Computed values

compound & symmetry & case & functional & result & lab value \\
\hline
Nb6Zn7(0001) & R-3m & - & RPA, on RPBE's structures & adsorption energy of CO in the RPA -2.00 eV & - \\
Sr2MnZrO6(211) & Fm-3m & - & r²SCAN+U & adsorption energy of OH -0.28 eV & - \\
Sr2ZnAl3 & Cm & - & r2SCAN & shear modulus 34 GPa; Young's modulus 83 GPa & - \\
lanthanum monoantimonide & P4/mmm & - & r²SCAN+rVV10 & volume 30 Å³/atom & LaSb (Fm-3m): volume = 34.17 Å³/atom (diffraction) \\
BaCuScTe3 & Cmcm & - & r2SCAN & energy of formation -1.4 eV/atom & - \\
Zr3GaN & Cmcm & - & r²SCAN+rVV10 & density 6.97 g/cm³; energy above competing phases -61 meV/atom; cohesive energy 6.38 eV/atom; states at Fermi level 0.52 per eV per atom & - \\
half-Heusler MnNiSb & F-43m & - & r2SCAN & mean energy of a set of vacancies 1.68 eV & - \\
Ca2Mo3O8 & P-1 & - & r²SCAN+U+rVV10 & bulk modulus 128 GPa & - \\
La3AlO & Pm-3m & - & r²SCAN+rVV10 & net moment 0.0 μB/atom & - \\
Ba2GaN & Pnma & (110) surface & r2SCAN & work function 2.1 eV & - \\
Pd2Ag(105) & I4/mmm & - & r2SCAN & surface energy 1.5 J/m2 & - \\
Zr2Ta3Si4 & Pnma & - & r2SCAN & density 9.36 g/cm³; energy above competing phases 13 meV/atom; cohesive energy 6.84 eV/atom; states at Fermi level 0.34 per eV per atom & - \\